crystal & space group & case & method & volume per atom [A^3/atom] & experiment \\
\hline
AgPdSn & Amm2 & - & DFT (r2SCAN) & 18.5 & - \\
hexagonal WSi2 & - & under biaxial strain of -1% in the (10-10) plane & DFT (r2SCAN) & 13.1 & unstrained WSi2 (I4/mmm): volume = 13.48 Å³/atom (diffraction) \\
Rb2TeO2F4 & I4/m & -0.8% uniaxial strain along [001] & DFT (r2SCAN) & 19.0 & - \\
Cu2InAlSSe3 & P1 & - & DFT-PBEsol & 21.8 & - \\
In2Ga2AsP3 & C2 & - & r²SCAN+D3(BJ) & 23.1 & - \\
B2AsP & P-4m2 & - & MS1 & 12.7 & - \\
CdPb2Se3 & P-3m1 & - & DFT (r2SCAN) & 27.2 & - \\
In2GaSbAs2 & I-4m2 & - & PET-MAD-S 1.6 (machine-learned potential) & 28.5 & - \\
SrAsH & P21/m & - & DFT (r2SCAN) & 22.4 & - \\
In4NAs3 & Amm2 & - & MACE-MPA-0 (machine-learned potential) & 25.6 & - \\
Cd4SnS5 & I4/mmm & at 1 gigapascals & hybrid DFT (HSE06) & 20.8 & - \\
antiperovskite Mg3NAs & - & - & DFT (LDA) & 14.4 & - \\
Al3InP3Sb & Pmm2 & - & DFT (r2SCAN) & 23.8 & - \\
Ti2NiAg & P4mm & - & DFT-PBEsol & 14.8 & - \\
Ti2ZnN & P63/mmc & - & HISS & 12.8 & - \\
GaB4As3PSb & P1 & [100] axis strained uniaxially by -1.6% & DFT (r2SCAN) & 15.5 & - \\
MgSrCu2 & P63/mmc & - & DFT (r2SCAN) & 23.0 & - \\
Rb6OPo2 & P-3m1 & - & PET-MAD-S 1.6 (machine-learned potential) & 38.5 & - \\
TlPS2TeSe & P1 & - & DFT-PBEsol & 28.0 & - \\
Zr8AgAuGa2 & P422 & - & r²SCAN+SOC & 20.8 & - \\
Ca4Se2BrCl3 & Cm & - & PET-OMAD-S+D3(BJ) (machine-learned potential) & 25.5 & - \\
Ca2MgPAs & Cmc21 & - & PET-OMAD-S (machine-learned potential) & 23.9 & - \\
Fe2Co & Cmmm & - & hybrid DFT (HSE06) & 11.9 & - \\
BaMg4Ga2Si & P4/mmm & - & PET-OMAD-S (machine-learned potential) & 23.5 & - \\
In2Ga4Te3SSe2 & Cm & - & MACE-MPA-0+D3(BJ) (machine-learned potential) & 28.4 & - \\
TaMo3Se7Te & P3m1 & at 3 gigapascals & rVV10 & 21.1 & - \\
SrMgNBr & R-3m & - & DFT-PBEsol & 19.1 & - \\
Hf2TiCoV4Ge4 & Amm2 & - & PET-OMat-S (machine-learned potential) & 15.7 & - \\
MgY2ScN & P4/mmm & - & DFT-PBEsol & 20.9 & - \\
Lu2C3N6 & R-3c & [1-100] axis strained uniaxially by +0.8% & DFT (r2SCAN) & 15.2 & unstrained Lu2C3N6 (R-3c): volume = 15.13 Å³/atom (293 K, diffraction) \\
Ga2AlPAs2 & P3m1 & at 4 GPa & GFN1-xTB (tight binding) & 21.6 & - \\
YSc2AlN4 & R-3m & - & DFT (r2SCAN) & 11.4 & - \\